First-principles data

rock salt SnS [Fm-3m, cubic] by LDA+SOC => mean atomic volume 23 Å^3/atom; vs measured: volume = 24.39 Å³/atom (diffraction)
hcp K [P6<sub>3</sub>/mmc, hexagonal] by PBEsol => elastic tensor component C<sub>33</sub> 7.41 GPa, elastic tensor component C<sub>44</sub> 1.05 GPa
NaSnP [P63mc] by PET-MAD-S 1.6 (machine-learned potential) => G<sub>H</sub> 26.35 GPa, Young's modulus (Voigt–Reuss–Hill average) 63.94 GPa, elastic tensor component C<sub>11</sub> 87.26 GPa, elastic tensor component C<sub>12</sub> 21.51 GPa, elastic tensor component C<sub>13</sub> 19.96 GPa, elastic tensor component C<sub>33</sub> 49.28 GPa
As1 P1 Pb1 Zn1 [P3m1, trigonal] by MACE-MPA-0 (machine-learned potential) => frequency of the lowest Γ-point optical mode (negative values denote imaginary frequencies) 48.97 cm^-1
TiWO5 [Pm] by PBEsol => formation energy from the elements -2.5 eV/atom
Al2 Ga1 P3 [P3m1, trigonal] by GW (G₀W₀@PBE) => theoretical lowest direct band-gap energy E<sub>dir</sub> 2.768 eV
Ag2 Pr1 Si2 [I4/mmm, tetragonal] by PBE => magnetization M 0.4 μ_B/atom
Al2 Nb1 Ru3 [Cmmm, orthorhombic] by PBEsol => DOS within ~0.2 eV of E<sub>F</sub> 0.364 states/eV per atom
Y2ScInN4 [I-4m2] by PBE => formation energy from the elements -1.4 eV/atom
Cl1 Fe1 O1, two-dimensional crystal by HSE06 (remark: not the ground state) => magnetization M 1.7 μ_B/atom
R-phase BiFeO<sub>3</sub>, pressure: 4.5 GPa by r2SCAN => theoretical energy band gap 1.8 eV
tetragonal LaOF by PBEsol => mean atomic volume 16 Å^3/atom; vs measured: volume = 16.32 Å³/atom (diffraction)
GeO2 [I4/m] by PBE+D3 (remark: doubtful: it includes the strain energy of another functional's geometry) => ΔE relative to the rutile structure 61.10 meV atom⁻¹
Hf1 O4 W1 [Pc, monoclinic], (010) in-plane biaxial strain of -0.8% by PBE => d<sub>max</sub> from Hf to its first coordination shell 2.180 Å, out-of-plane strain normal to (010) 0.753 %
cubic perovskite BaRuO<sub>3</sub>, +2.25% shear, axes [110] and [001] by revTPSS => magnetization M 0.4 μ_B/atom; vs measured: unstrained BaRuO3 (3C cubic perovskite, Pm-3m): saturation moment per atom = 0.16 μB
ordered Ga<sub>0.5</sub>Sc<sub>0.5</sub>N [Cm, monoclinic] by r2SCAN => theoretical lowest direct band-gap energy E<sub>dir</sub> 2.634 eV